First-principles data

crystal & space group & case & lab value & functional & remark & result \\
\hline
(0001)-oriented Ca$_{3}$Mg$_{4}$ surface & P6$_{3}$/m, No. 176 & 10.9 Å thick film & - & HSE06 & - & calculated band gap 0.00 eV \\
Cr3C2 & R-3c & (0001) surface, 4.5 Å film & - & LDA & - & surface energy 3.60 J/m² \\
La$_{3}$HfBi$_{5}$ & P6$_{3}$/mcm, No. 193 & zirconium dopant on a lanthanum site, 1 out of 12 & - & PBEsol & - & substitution energy 2.16 eV \\
Li$_{2}$Cd$_{2}$Ti & P4/m, No. 83 & - & - & WC & - & calculated band gap 0.00 eV \\
Ga$_{4}$Se$_{3}$S & C2/m, No. 12 & - & - & HSE06+D3(BJ) & - & calculated widest gap near the Fermi level 2.001 eV; calculated gap between filled and empty levels 2.001 eV \\
delta-Al$_{3}$Ni$_{2}$ & P$\bar{3}$m1, No. 164 & ruthenium dopant on a nickel site, 1 out of 12 & - & AM05 & doubtful: it includes the strain energy of another functional's geometry & substitution energy 0.67 eV \\
ZrPd$_{5}$As & P4/mmm, No. 123 & neutral zirconium vacancy, supercell of 28 atoms & - & r2SCAN+D3(BJ) & - & density of states within about 0.4 eV of the Fermi level 0.290 states/eV per atom \\
AgNCO & P2$_{1}$/m, No. 11 & - & a = 5.474, b = 6.378, c = 3.417 Å (neutron powder diffraction, on the paper's own axes) & r2SCAN+D3(BJ) & - & lattice constant a 3.693 Å; lattice constant b 5.825 Å; lattice constant c 5.767 Å \\
(100)-oriented CoVS$_{3}$ surface & P2$_{1}$/m, No. 11 & 11.6 Å thick film & - & r2SCAN+rVV10 & - & surface energy 1.15 J/m² \\
(010)-oriented HfSnGe$_{2}$O$_{8}$ surface & Imm2, No. 44 & 9.9 Å thick film & - & r2SCAN & - & calculated smallest direct gap 2.248 eV \\
stannite Cu2CdSnSe4 & I-42m & Rh substituting for Sn, 1 in 4 & - & r2SCAN & - & lattice constant a 5.829 Å; lattice constant c 11.31 Å; mean distance from the doped site to its 4 nearest neighbours 2.391 Å; change in volume per atom -2.157 % \\
Heusler NbCo2Al & Fm-3m & (110) surface, 6.3 Å film & - & PBEsol & doubtful & largest spin moment on one atom 0.281 μB \\
NaSi$_{3}$Ge$_{3}$ & Cmc2$_{1}$, No. 36 & - & - & r2SCAN & - & formation energy 0.05 eV per atom \\
(100)-oriented CuNiO$_{2}$ surface & C2/m, No. 12 & 12.1 Å thick film & - & MACE-MPA-0 (machine-learned potential) & - & surface energy 0.82 J/m² \\
UPtSn & P-62m & - & UPtSn (F-43m): volume 24.14 Å³/atom (diffraction) & PET-OMat-S (machine-learned potential) & - & volume 22.2 Å³ per atom \\
LaPdGe$_{2}$ & Cmcm, No. 63 & - & - & PBEsol+DMFT & - & largest lasting moment of a d shell in the paramagnet 0.011 μB; largest instantaneous moment of a d shell 0.782 μB; mass enhancement of the quasiparticles 1.008 \\
3R-CuInO$_{2}$ & - & iridium dopant on a copper site, 1 out of 13 & - & PBEsol & doubtful: the moment doesn't fit the electron count, so bands are partly filled on this k-mesh & net spin moment of the cell 2.244 μB; largest spin moment on one atom 1.046 μB \\
Sn3Ge3Se2Te4 & P1 & - & - & LDA & - & calculated widest gap near the Fermi level 0.306 eV; calculated gap between filled and empty levels 0.306 eV \\
gamma-InSe & - & 2D form, thickness of 3 layers & - & HSE06+D3 & - & electron effective mass 0.16 electron masses \\
SrTl & Pm-3m & (110) surface, 14.2 Å film & - & r2SCAN & - & mean distance to the nearest neighbour 3.487 Å; distance between the film's outermost nuclei 11.64 Å; shortest distance between two atoms 3.480 Å \\
(010)-oriented Au$_{6}$Ag$_{2}$Ge surface & Cmmm, No. 65 & 14.1 Å thick film & - & HSE06 & - & density of states within about 0.2 eV of the Fermi level 0.303 states/eV per atom \\
(11$\bar{2}$0)-oriented PbVAsO$_{6}$ surface & P312, No. 149 & 10.0 Å thick film & - & HSE06 & - & ionization energy 7.70 eV \\
Hf4MoPd & P4/mmm & (110) surface, 4.7 Å film & - & optB88-vdW & - & work function 4.31 eV \\
Ba$_{2}$Au$_{4}$In$_{3}$Sb & C222, No. 21 & gallium dopant on an indium site (5-fold site), 1 out of 9 & - & rev-vdW-DF2 & - & density of states within about 0.4 eV of the Fermi level 0.515 states/eV per atom \\
MoVSeTe$_{3}$ & C2/m, No. 12 & 2D form, thickness of 4 layers & - & LDA & - & density of states within about 0.2 eV of the Fermi level 0.697 states/eV per atom \\
thortveitite-type Sc$_{2}$Ge$_{2}$O$_{7}$ & - & lead dopant on a scandium site, 1 out of 6 & - & r2SCAN+rVV10 & - & substitution energy 7.36 eV \\
(100)-oriented MgZn$_{2}$S$_{2}$Te surface & Imm2, No. 44 & 10.0 Å thick film & - & PBEsol & - & electron affinity 3.56 eV \\
(100)-oriented CaMnSb$_{2}$ surface & P4/nmm, No. 129 & 8.6 Å thick film & - & r2SCAN & not the ground state; doubtful & work function 3.78 eV \\
(110)-oriented Ru$_{2}$NiCu surface & P4/mmm, No. 123 & 7.2 Å thick film & - & HSE06 & - & density of states within about 0.2 eV of the Fermi level 1.073 states/eV per atom \\
Ta2NbMo5 & I4/mmm & (100) surface, 11.2 Å film & - & HSE12s & - & work function 4.59 eV \\
(010)-oriented Ba$_{2}$Se$_{3}$ surface & Cmc2$_{1}$, No. 36 & 13.2 Å thick film & - & HSE06 & - & electron affinity 2.47 eV \\
Sr$_{2}$Pt$_{4}$NiGe$_{3}$ & P$\bar{4}$m2, No. 115 & - & - & PBEsol & - & elastic constant C33 167.8 GPa; elastic constant C44 40.41 GPa; Poisson's ratio (Hill average) 0.409 \\